DFT results

Within DFT-PBE, ScInGa2O6 [Cm] (-1% biaxial strain in the (001) plane) is found to have a cell length a of 12.77 Å, a b-axis length of 3.205 Å, a cell parameter along the c axis of 6.169 Å, a crystallographic density Dx of 5.330 g/cm^3, a mean nearest-neighbour (NN) spacing of 1.951 Å and a minimum first-shell distance around O of 1.902 Å. Within DFT-PBE, Li2TaNbO6 [R3] (at 10 GPa) is found to have a cell length a of 5.135 Å, a cell parameter along the c axis of 13.66 Å, a crystallographic density Dx of 6.130 g/cm^3, a mean nearest-neighbour (NN) spacing of 1.923 Å, a minimum first-shell distance around Nb of 1.888 Å and a longest center-to-vertex distance in the Nb coordination polyhedron of 2.110 Å. Within DFT-PBEsol, Ta3Ir2Co6Al [Cm] is found to have a cell length a of 8.146 Å, a b-axis length of 4.951 Å, a cell parameter along the c axis of 8.207 Å, a crystallographic density Dx of 13.98 g/cm^3, a mean nearest-neighbour (NN) spacing of 2.406 Å and a β (conventional cell) of 110.2 °. Within DFT-PBE, GaBBi2 [P3m1] (under biaxial strain of +0.8% in the (0001) plane) is found to have a cell length a of 4.221 Å, a cell parameter along the c axis of 7.072 Å, a crystallographic density Dx of 7.586 g/cm^3, a mean nearest-neighbour (NN) spacing of 2.515 Å, a minimum first-shell distance around Ga of 2.697 Å and a longest center-to-vertex distance in the Ga coordination polyhedron of 2.781 Å. Experimentally, PbSnO3 (phase not stated) at ambient pressure has a density of 8.1 g/cm³. PbSnO3 (lead metastannate) [Pm-3m] (at 10 GPa) was studied in DFT-PBEsol, where its cell length a equals 4.003 Å, its crystallographic density Dx equals 9.682 g/cm^3, its mean nearest-neighbour (NN) spacing equals 2.167 Å and its ⟨dNN⟩ (Pb site, 12-fold coordination) equals 2.830 Å. Within DFT-PBE, SmCr2Cu2Al [P6/mmm] is found to have a cell length a of 9.076 Å and a cell parameter along the c axis of 4.297 Å. NaLaTi2O6 (sodium lanthanum titanate) [P4/mmm] was studied in DFT (LDA), where its cell length a equals 3.818 Å, its cell parameter along the c axis equals 7.737 Å, its crystallographic density Dx equals 5.206 g/cm^3 and its mean nearest-neighbour (NN) spacing equals 2.060 Å. Within DFT-PBEsol, K5CuSb2 [R-3m] (under biaxial strain of -2.4% in the (0001) plane) is found to have a cell length a of 5.749 Å, a cell parameter along the c axis of 27.99 Å, a crystallographic density Dx of 3.126 g/cm^3, a mean nearest-neighbour (NN) spacing of 3.087 Å, a minimum first-shell distance around Cu of 2.469 Å and a longest center-to-vertex distance in the Cu coordination polyhedron of 2.469 Å. As measured, LiNiO2 (layered, R-3m) has a density of 4.8 g/cm³ (theoretical (crystallographic) density). Within DFT-PBEsol, LiNiO2 (lithium nickel oxide) [C2/m] is found to have a cell length a of 5.121 Å, a b-axis length of 2.776 Å, a cell parameter along the c axis of 5.032 Å, a crystallographic density Dx of 4.894 g/cm^3, a mean nearest-neighbour (NN) spacing of 1.936 Å and a β (conventional cell) of 112.1 °. Within DFT-PBEsol, Ni2GeSi [Pmc21] (+2% biaxial strain in the (010) plane) is found to have a cell length a of 3.489 Å, a b-axis length of 5.505 Å, a cell parameter along the c axis of 5.283 Å, a crystallographic density Dx of 7.139 g/cm^3, a mean nearest-neighbour (NN) spacing of 2.305 Å and a minimum first-shell distance around Ge of 2.329 Å. Within DFT-r2SCAN, NbW2Mo3 [Cmm2] (under biaxial strain of -1.5% in the (010) plane) is found to have a cell length a of 3.129 Å, a b-axis length of 4.561 Å, a cell parameter along the c axis of 13.31 Å, a crystallographic density Dx of 13.09 g/cm^3, a mean nearest-neighbour (NN) spacing of 2.696 Å and a minimum first-shell distance around Mo of 2.667 Å. Li2InGa [P63/mmc] (at 2 GPa) was studied in DFT-PBEsol, where its cell length a equals 4.471 Å, its cell parameter along the c axis equals 8.564 Å, its crystallographic density Dx equals 4.444 g/cm^3, its mean nearest-neighbour (NN) spacing equals 2.714 Å and its ⟨dNN⟩ (Ga site, 3-fold coordination) equals 2.582 Å. In the lab, Au3Cu (Pm-3m) shows a = 4.088 Å (diffraction). L12 Au3Cu was studied in DFT-PBE, where its cell length a equals 4.045 Å, its crystallographic density Dx equals 16.42 g/cm^3, its mean nearest-neighbour (NN) spacing equals 2.860 Å, its minimum first-shell distance around Cu equals 2.860 Å and its longest center-to-vertex distance in the Cu coordination polyhedron equals 2.860 Å. An ultrathin sheet of BiSbI6 was studied in DFT-PBEsol, where its cell length a equals 7.504 Å, its mean nearest-neighbour (NN) spacing equals 3.022 Å and its thickness between the outermost atoms equals 3.572 Å. CoNiSi2 [Pmc2_1] was studied in DFT-PBE, where its cell length a equals 3.128 Å, its b-axis length equals 5.829 Å, its cell parameter along the c axis equals 5.246 Å, its crystallographic density Dx equals 6.035 g/cm^3, its mean nearest-neighbour (NN) spacing equals 2.279 Å and its minimum first-shell distance around Si equals 2.262 Å. Within DFT-PBE, InGa3N4 [P-6m2] is found to have a cell length a of 3.488 Å, a cell parameter along the c axis of 9.608 Å, a crystallographic density Dx of 6.234 g/cm^3 and a mean nearest-neighbour (NN) spacing of 2.014 Å.